With PBEsol, we obtain for hexagonal CrPtAl [P6_3/mmc, No. 194] (remark: not the ground state) a formation enthalpy of -0.44 eV atom⁻¹.
Calculations on PbZnSTe [I-4m2] with PBEsol yield a formation enthalpy of -0.24 eV atom⁻¹.
Calculations on RbCrSe2 [C2/c] with SevenNet-0 (machine-learned potential) yield a formation enthalpy of -0.84 eV atom⁻¹.
With LAK, we obtain for hexagonal LaPd3Ni2 [P6/mmm, No. 191] (remark: doubtful: it includes the strain energy of another functional's geometry) a formation enthalpy of -0.32 eV atom⁻¹.
When ScRh (Pm-3m) is measured, the formation enthalpy is -189 kJ/mol. Calculations on tetragonal ScRh [P4/mmm, No. 123] with r²SCAN yield a formation enthalpy of -1.10 eV atom⁻¹.
With SevenNet-0 (machine-learned potential), we obtain for monoclinic Ge7C [Pm, No. 6] (remark: doubtful: it relaxed to a cell whose proportions differ from the given one's by over 8%) a formation enthalpy of 0.27 eV atom⁻¹.
Calculations on LaCuSb [P63/mmc] with PET-MAD-S 1.6 (machine-learned potential) yield a formation enthalpy of -0.91 eV atom⁻¹.
With SevenNet-l3i5 (machine-learned potential), we obtain for monoclinic ZnRh2Se4 [C2/m, No. 12] a formation enthalpy of -0.42 eV atom⁻¹.